Simulation summary

WZnBa$_{2}$O$_{6}$ (space group Fm-3m)
functional: DFT-PBEsol
V/N: 13 Å3/atom
measured: volume = 13.37 Å³/atom (diffraction)

Rb9Cr2P4H5 (space group C2/m)
functional: r2SCAN+rVV10
V/N: 28 Å3/atom

PdKRb (space group Fmmm)
functional: DFT-r2SCAN
V/N: 36 Å3/atom

Ta$_{2}$HgO$_{6}$ (space group P-31m)
functional: DFT-HSE06
V/N: 13 Å3/atom

NbS$_{4}$ (space group C2/m)
functional: HSEsol
V/N: 27 Å3/atom

Al$_{2}$O$_{3}$ (space group Fdd2)
functional: r2SCAN+D4
V/N: 11 Å3/atom
measured: Al2O3 (R-3c): volume = 8.53 Å³/atom (diffraction)

ZnPt$_{2}$Li (space group Fm-3m)
functional: DFT-r2SCAN
V/N: 13 Å3/atom

V6FeRh (space group Pm-3)
functional: DFT-r2SCAN
V/N: 13 Å3/atom